barium zirconium iridium oxide Ba2ZrIrO6 in Fm-3m; DFT-r2SCAN; K_0 179 GPa
La-Rh-Ga compound La2RhGa10 in I4/mmm; DFT-r2SCAN; K_0 82 GPa
InPO4 in Pnma; DFT-r2SCAN; K_0 104 GPa [observed: InPO4 (Cmcm): bulk modulus = 97 GPa (powder, synchrotron XRD in a diamond anvil cell)]
Tm4Te4O26S4 in P-1; DFT-r2SCAN; K_0 29 GPa
bismuth vanadium oxide Bi4V2O11 in P1; r²SCAN+rVV10; K_0 32 GPa
cesium palladium selenide Cs2PdSe2 in Immm; r²SCAN+rVV10; K_0 31 GPa
GaBiAsO6 in P-31c; DFT-r2SCAN; K_0 167 GPa
Ca-Pt-In-Ga compound Ca2Pt2In3Ga in Cm; DFT-r2SCAN; K_0 75 GPa